Simulation summary

Within r2SCAN+SOC, Hf3CrAl3Ge2 (space group P31m) is found to have a density of states within about 0.4 eV of the Fermi level of 0.436 states/eV per atom.
a (100)-oriented Mg3SnSe4 surface (space group I-42m) (12.3 Å thick film) was studied in HSEsol, where its electron affinity equals 5.14 eV.
Within HSE06+D3(BJ), a neutral Se-on-Te antisite (site 1 of 2) in Te3Se4 (space group C2/m) (35-atom simulation cell, Te-rich chemical potentials) (remark: doubtful: it includes the strain energy of another functional's geometry) is found to have a formation energy of 0.07 eV.
Within HSE12s, Fe replacing Rh (site 1 of 4) in Rh8Pt3 (space group C2/m) (1 out of 24) is found to have a density of states within about 0.4 eV of the Fermi level of 0.459 states/eV per atom, a spin polarisation near the Fermi level of -58.78 %, a net spin moment of the cell of 42 μB and a largest spin moment on one atom of 3.797 μB.
A neutral Ge vacancy in Mg2RhAl4Ge2 (space group C2/m) (36-atom cell) was studied in HSE06, where its density of states within about 0.4 eV of the Fermi level equals 0.204 states/eV per atom.
Zn replacing Ga (3-fold site) in BaMg2Ga6 (space group Immm) (1 out of 24) was studied in r²SCAN, where its density of states within about 0.4 eV of the Fermi level equals 0.308 states/eV per atom.
a (001)-oriented UAs surface (space group Fm-3m) (14.2 Å thick film) was studied in PBEsol, where its mean distance to the nearest neighbour equals 2.801 Å, its distance between the film's outermost nuclei equals 11.71 Å and its shortest distance between two atoms equals 2.742 Å.
Within HSE06, V3Mo3Si2 (space group R32) is found to have a computed band gap of 0.00 eV.
a (010)-oriented Mg2Rh3In surface (space group Cmmm) (13.2 Å thick film) was studied in PBEsol, where its surface energy equals 1.83 J/m².
The (10-10) surface of Sc3MnAl3Si2 (space group P-62m) (5.7 Å film) was studied in PBEsol (remark: not the ground state), where its surface energy equals 1.71 J/m².
BaGa4O7 (space group P63/m) was studied in LDA, where its electron effective mass equals 0.30 electron masses.
Within r²SCAN, ScHfGe4 (space group Amm2) is found to have a formation energy of -0.55 eV per atom.
PtPd9Ag2 (space group P4/mmm) was studied in r²SCAN, where its density of states within about 0.4 eV of the Fermi level equals 1.263 states/eV per atom.
Within PET-OMat-S (machine-learned potential), Ag3Cu2 (space group R-3m) is found to have a formation energy of 0.09 eV per atom.
Within PBEsol0, Cu2ZnSiO4 (space group C2/m) is found to have a computed widest gap near the Fermi level of 3.350 eV and a computed gap between filled and empty levels of 3.350 eV.
MnAl (space group Pm-3m) was studied in PBEsol, where its density of states within about 0.4 eV of the Fermi level equals 0.981 states/eV per atom, its spin polarisation near the Fermi level equals -76.19 % and its largest spin moment on one atom equals 1.830 μB. Experimentally, MnAl (τ, P4/mmm) has an ordered moment of 1.94 μB (for Mn).
The (110) surface of Ca3Mg2Ag (space group P4/mmm) (5.2 Å film) was studied in r²SCAN, where its density of states within about 0.2 eV of the Fermi level equals 0.736 states/eV per atom.
Within r²SCAN, Au replacing Al in AlSb (space group F-43m) (1 out of 27) is found to have a substitution energy of 1.58 eV.
A sheet of Cu2CrSe4 (space group P-42m) (1-layer slab) was studied in rev-vdW-DF2, where its formation energy equals -0.15 eV per atom.
Within r²SCAN, a (11-20)-oriented Ti2InS surface (space group R3m) (5.0 Å thick film) is found to have a work function of 3.73 eV.
WVS3Se (space group P3m1) was studied in rVV10, where its density of states within about 0.4 eV of the Fermi level equals 0.272 states/eV per atom, its spin polarisation near the Fermi level equals -33.43 % and its largest spin moment on one atom equals 0.797 μB.
Zn replacing Hg in Cd5HgSeTe5 (space group P3m1) (1 out of 4) was studied in r²SCAN, where its lattice constant a equals 4.573 Å, its lattice constant c equals 22.47 Å, its mean distance from the doped site to its 4 nearest neighbours equals 2.678 Å and its change in volume per atom equals -0.907 %.
Fe2PtPd (space group P2/m) was studied in PBEsol, where its density of states within about 0.4 eV of the Fermi level equals 0.757 states/eV per atom, its spin polarisation near the Fermi level equals -41.41 % and its largest spin moment on one atom equals 2.929 μB.
Within r²SCAN, CeAgGe (space group P63mc) is found to have a volume of 23.2 Å³ per atom. Measurements on it find a volume of 22.98 Å³/atom (diffraction).
Within r2SCAN+D4, Cu replacing Hg in CdHg2S3 (space group Cmc21) (1 out of 12) (remark: doubtful) is found to have a net spin moment of the cell of 0.472 μB and a largest spin moment on one atom of 0.172 μB.
Within PBEsol, a (110)-oriented Pt3PdNi4 surface (space group P4mm) (9.5 Å thick film) is found to have a mean distance to the nearest neighbour of 2.501 Å, a distance between the film's outermost nuclei of 7.696 Å and a shortest distance between two atoms of 2.322 Å.
Within HSE06, rock-salt YSb is found to have a density of states within about 0.2 eV of the Fermi level of 0.091 states/eV per atom.
Within HSE06, the neutral Sn vacancy in Mg5Sn2 (space group C2/c) (28-atom simulation cell, Mg-rich chemical potentials) (remark: doubtful: it includes the strain energy of another functional's geometry) is found to have a formation energy of 0.90 eV.
Within BEEF-vdW, Pd2MnTe4 (space group I41/amd) is found to have a density of states within about 0.4 eV of the Fermi level of 0.663 states/eV per atom, a spin polarisation near the Fermi level of -12.64 % and a largest spin moment on one atom of 3.094 μB.
Within rVV10, a sheet of NbWSnS6 (space group Cm) (1-layer slab) is found to have a cleavage energy of 0.43 J/m².
Within r2SCAN+rVV10, a neutral Se-on-Pb antisite in Pb2SeTe (space group I41/amd) (relative to the pure elements, supercell of 32 atoms) is found to have a formation energy of 2.31 eV.
Br replacing I (next to 2 Cd) in CdZnI4 (space group P-4m2) (1 out of 16) was studied in LDA (remark: doubtful: it includes the strain energy of another functional's geometry), where its substitution energy equals -0.25 eV.